DFT results

r2SCAN+rVV10 run on hexagonal LiPt2S3 (P63mc, hexagonal) finished: atomic volume = 18.3 Å3/atom
r2SCAN+rVV10 run on double perovskite Ba2YNbO6 finished: atomic volume = 15.0 Å3/atom [measured: volume 14.99 Å³/atom (diffraction)]
r2SCAN run on triclinic CsBiRe2O9 (P-1, triclinic) finished: atomic volume = 19.1 Å3/atom
r2SCAN+U run on cubic Na2BeVF6 (Fm-3m, cubic) finished: atomic volume = 10.8 Å3/atom
r2SCAN+rVV10 run on monoclinic NbO2I (C2/c, monoclinic), spin-paired calculation finished: atomic volume = 19.3 Å3/atom
r2SCAN+U run on orthorhombic Li2MnBr4 (Cmmm, orthorhombic) finished: atomic volume = 23.9 Å3/atom
r2SCAN run on Mg2HgIn (I4/mmm) finished: atomic volume = 21.6 Å3/atom
r2SCAN+rVV10 run on MgBe2Cl6 (P-1) finished: atomic volume = 20.4 Å3/atom
r2SCAN+rVV10 run on monoclinic ordered Rb0.75Na1.25TiO3 (P2, monoclinic) finished: atomic volume = 14.3 Å3/atom
r2SCAN run on MgWP2 (P63/mmc) finished: atomic volume = 16.2 Å3/atom
r2SCAN run on zinc-blende LiF finished: atomic volume = 9.9 Å3/atom [measured: LiF (Fm-3m): volume 8.17 Å³/atom (diffraction)]
r2SCAN run on cubic Sc2IrAu (Fm-3m, cubic) finished: atomic volume = 17.9 Å3/atom
r2SCAN+rVV10 run on tetragonal CaNiBN (P4/nmm, tetragonal) finished: atomic volume = 11.6 Å3/atom
r2SCAN+rVV10 run on monoclinic PbBr2Cl2 (C2/m, monoclinic) finished: atomic volume = 30.4 Å3/atom
r2SCAN run on HfS2 (Fd-3m) finished: atomic volume = 23.1 Å3/atom
r2SCAN run on hexagonal TiH2 (P-62m, hexagonal) finished: atomic volume = 6.9 Å3/atom [measured: TiH2 (Fm-3m): volume 7.42 Å³/atom (diffraction)]